{"formula": "AlB5P5As", "sg": "Pm", "case": "uniaxial strain ε = -1% along [010]", "xc": "HISS", "remark": "doubtful", "calculated lowest direct band-gap energy E_dir [eV]": 0.714}
{"formula": "ZnAg2SiO4", "sg": "Pc", "case": "-1.5% (001) biaxial strain", "xc": "r2SCAN", "calculated lowest direct band-gap energy E_dir [eV]": 1.204}
{"formula": "HgCa2O3", "sg": "R-3m", "xc": "r2SCAN0", "calculated lowest direct band-gap energy E_dir [eV]": 4.966}
{"formula": "Pb2Au2LiNaTe4", "sg": "P2", "case": "-3% [100] uniaxial strain, lateral dimensions fixed", "xc": "r2SCAN", "calculated lowest direct band-gap energy E_dir [eV]": 1.708}
{"formula": "HgNa2K2As2", "sg": "R-3m", "xc": "GW (G0W0 from HSE06)", "calculated lowest direct band-gap energy E_dir [eV]": 1.816}
{"formula": "MgS", "sg": "P6_3mc", "xc": "HSEsol", "calculated lowest direct band-gap energy E_dir [eV]": 4.399}
{"formula": "BaCa4Te5", "sg": "I4/mmm", "case": "keeping the Ca4PbTe5 lattice", "xc": "DD-RSH-CAM", "calculated lowest direct band-gap energy E_dir [eV]": 2.318}
{"formula": "Sc2InAlN4", "sg": "R-3m", "case": "-1.5% biaxial strain in the (0001) plane", "xc": "LDA", "calculated lowest direct band-gap energy E_dir [eV]": 1.820}
{"formula": "AlGa2In2N5", "sg": "R3m", "xc": "CAM-B3LYP+SOC", "calculated lowest direct band-gap energy E_dir [eV]": 4.625}
{"formula": "h-BN", "sg": "P63/mmc", "case": "+1.5% shear strain between [0001] and [1-100]", "experimental value": "BN (hexagonal (h-BN), P63/mmc): smallest direct gap 6.45 eV (film, doped, 300 K, photocurrent excitation spectroscopy)", "xc": "evGW@r2SCAN", "calculated lowest direct band-gap energy E_dir [eV]": 7.203}
{"formula": "Al2Sr3As3P", "sg": "C2", "case": "uniaxial strain ε = -1.2% along [100]", "xc": "r2SCANh", "calculated lowest direct band-gap energy E_dir [eV]": 2.065}
{"formula": "W4Zn3MgO16", "sg": "P2", "xc": "r2SCAN+D3(BJ)-ATM", "calculated lowest direct band-gap energy E_dir [eV]": 3.470}
{"formula": "In3YO6", "sg": "R3", "xc": "DD-RSH-CAM", "calculated lowest direct band-gap energy E_dir [eV]": 4.735}
{"formula": "AlGaIn3N5", "sg": "R3m", "case": "+3% (10-10) biaxial strain, out-of-plane dimension fixed", "xc": "HSE06", "calculated lowest direct band-gap energy E_dir [eV]": 0.953, "strain energy E_s [meV per atom]": 28.22, "avg. in-plane stress (+ = tension) [GPa]": 10.38}
{"formula": "InScY2N4", "sg": "Pmm2", "case": "uniaxial strain ε = -2.4% along [001]", "xc": "PBEsol", "calculated lowest direct band-gap energy E_dir [eV]": 0.642}
{"formula": "wurtzite BeO", "case": "+2% (10-10) biaxial strain", "experimental value": "unstrained BeO (P63mc): band gap 10.4 eV", "xc": "WC", "calculated lowest direct band-gap energy E_dir [eV]": 7.130}